Calculated properties

| compound | space group | case | functional | average volume per atom [Å³ per atom] | experimental value |
|---|---|---|---|---|---|
| tetragonal GaAlSb2 | I-42d, no. 122 | - | r²SCAN | 29 | - |
| L12-ordered Pt3Ni | - | - | MEAM (force field) | 14 | - |
| tetragonal MgCd2HgSe4 | I-42m, no. 121 | under biaxial strain of +2.4% in the (001) plane | PET-MAD-S 1.6 (machine-learned potential) | 29 | - |
| monoclinic Ag3PdNi | P2/m, no. 10 | - | SevenNet-0 (machine-learned potential) | 16 | - |
| trigonal YAlWO6 | P312, no. 149 | - | PET-OMAD-S+D3(BJ) (machine-learned potential) | 12 | - |
| hexagonal thallous phosphate (Tl3PO4) | P63, no. 173 | - | MACE-MPA-0 (machine-learned potential) | 22 | - |
| trigonal SrGaAs | P3m1, no. 156 | - | GGA-PBEsol | 25 | - |
| Heusler MnCo2Si | Fm-3m | - | SCAN | 11 | volume = 11.09 Å³/atom (diffraction) |